Computed values

Crystal  Space group  Method  Result  measured
RbSn$_2$Br$_5$  I4/mcm  vdW-DF-cx  lattice constant a 8.271 Å; lattice constant c 14.600 Å  a = 8.433, c = 14.735 Å (tetragonal, (NH4)Pb2Br5 type, 295 K, neutron powder diffraction)
Zn$_2$In$_2$S$_5$  R3m  optB88-vdW  lattice constant a 3.906 Å; lattice constant c 46.083 Å  a = 3.85, c = 46.27 Å (IIIa, 300 K)
CsCl-type TmCd  Pm$\bar{3}$m  HSE06+D3  lattice constant a 3.618 Å  a = 3.645 Å (diffraction)
Sn$_2$P$_2$Se$_6$ (tin selenohypodiphosphate)  P2$_1$/c  PBE0  lattice constant a 6.868 Å; lattice constant b 7.967 Å; lattice constant c 11.973 Å; cell angle β 124.36 degrees  a = 6.808, b = 7.682, c = 11.667 Å (single crystal, 293 K, single-crystal X-ray diffraction, on the paper's own axes)
Cr$_3$B$_4$  Immm  optB88-vdW  lattice constant a 2.937 Å; lattice constant b 2.931 Å; lattice constant c 13.012 Å  a = 2.949, b = 2.992 Å (powder, X-ray diffraction, on the paper's own axes)
AuSe (gold monoselenide)  C2/m  r²SCAN  lattice constant a 8.725 Å; lattice constant b 3.700 Å; lattice constant c 6.378 Å; cell angle β 105.00 degrees  a = 8.363 Å (powder X-ray diffraction, on the paper's own axes)
Ni2HfGa  Fm-3m  r²SCAN+rVV10  lattice constant a 6.003 Å  a = 6.045 Å (diffraction)
ZnSeO$_3$ (zinc selenite)  Pbca  rVV10  lattice constant a 6.291 Å; lattice constant b 12.213 Å; lattice constant c 7.171 Å  a = 6.225, b = 11.976, c = 7.188 Å (diffraction, on the paper's own axes)